First-principles data

| formula | symmetry | system | theory | remark | result | expt. |
|---|---|---|---|---|---|---|
| ZnCu$_{2}$SiSTe$_{3}$ | Cm | - | HSE06 | - | volume per atom 24.5 Å^3/atom | - |
| CaZn$_{2}$Cu$_{4}$ intermetallic | I4/mmm | - | PET-OMAD-S (machine-learned potential) | - | minimum optical phonon frequency ω$_{min}$ at the Γ point (imaginary modes negative) 102.6 cm⁻¹ | - |
| SbS | P$\bar{3}$m1 | - | rVV10 | - | minimum optical phonon frequency ω$_{min}$ at the Γ point (imaginary modes negative) 17.23 cm⁻¹ | - |
| Ni$_{2}$PtMn intermetallic | P4/mmm | - | PBEsol | - | elastic stiffness constant C$_{12}$ 181.6 GPa; elastic stiffness constant C$_{13}$ 165.7 GPa; elastic stiffness constant C$_{33}$ 307.1 GPa; elastic stiffness constant C$_{44}$ 143.9 GPa; maximum spin magnetic moment on a single atom 3.297 μB; Poisson's ratio from the Hill-averaged bulk and shear moduli 0.290 | - |
| Sb4AsPS4 | Cm | - | LDA | doubtful: it includes the strain energy of another functional's geometry | formation energy from the elements -0.22 eV per atom | - |
| Mg$_{3}$Ca intermetallic | Fm$\bar{3}$m | same cell size and shape as Mg$_{3}$La | r2SCAN | - | λ 0.291; mean free path l$_{e}$ of conduction electrons at room temperature 12.59 nm | - |
| Cu$_{2}$AuIn intermetallic | P4/mmm | - | HISS | - | DOS near E$_{F}$ (about ±0.2 eV) 0.204 states/eV per atom; average electron speed at the Fermi level 13.99 10⁵ m/s; modulus of rigidity (Hill average) 41.92 GPa; Young's modulus E in the Hill approximation 112.5 GPa; elastic stiffness constant C$_{11}$ 174.3 GPa; elastic stiffness constant C$_{12}$ 78.84 GPa | - |
| titanium niobium molybdenum carbide TiNb$_{3}$Mo$_{2}$C$_{3}$ | P3m1 | - | MACE-MPA-0 (machine-learned potential) | - | incompressibility 235 GPa | - |
| MnCo2Sn | Fm-3m | +2.25% shear strain between [110] and [001] | PET-OMat-S (machine-learned potential) | without LO-TO splitting | ω$_{max}$(Γ) 251 cm⁻¹ | - |
| GaBP$_{2}$ | Pmc2$_{1}$ | - | PET-OMAD-S (machine-learned potential) | - | volume per atom 15.4 Å^3/atom | - |
| SiSn | P6$_{3}$mc | -1% (0001) biaxial strain | GFN1-xTB (tight binding) | without LO-TO splitting | ω$_{max}$(Γ) 366 cm⁻¹ | - |
| SnSi$_{6}$C | P$\bar{4}$2m | +1.2% (001) biaxial strain | SCAN+rVV10 | - | strain energy per atom 3.147 meV atom⁻¹; average in-plane stress (tensile positive) 2.167 GPa | - |
| Heusler SnPd$_{2}$Y | - | - | r²SCAN+rVV10 | - | volume per atom 19.0 Å^3/atom | volume 18.96 Å³/atom (diffraction) |
| barium nickel bismuth oxide BaNiBiO$_{6}$ | P312 | same cell size and shape as BaPtBiO$_{6}$ | HSE06 | doubtful: the run may have ended in a false, metastable or unconverged electronic or spin state | DOS near E$_{F}$ (about ±0.2 eV) 0.338 states/eV per atom | - |
| Pt2CoAl3 | P4/mmm | -0.75% uniaxial strain along [110] | PET-OMAD-S (machine-learned potential) | without LO-TO splitting | ω$_{max}$(Γ) 345 cm⁻¹ | - |
| scandium rubidium copper oxide Sc$_{3}$RbCu$_{2}$O$_{6}$ | C2/m | - | r2SCAN | doubtful: the cell and its end members may not have kept one structure | formation energy referenced to the R$\bar{3}$m phases of ScCuO$_{2}$ and ScRbO$_{2}$ 140.9 meV atom⁻¹ | - |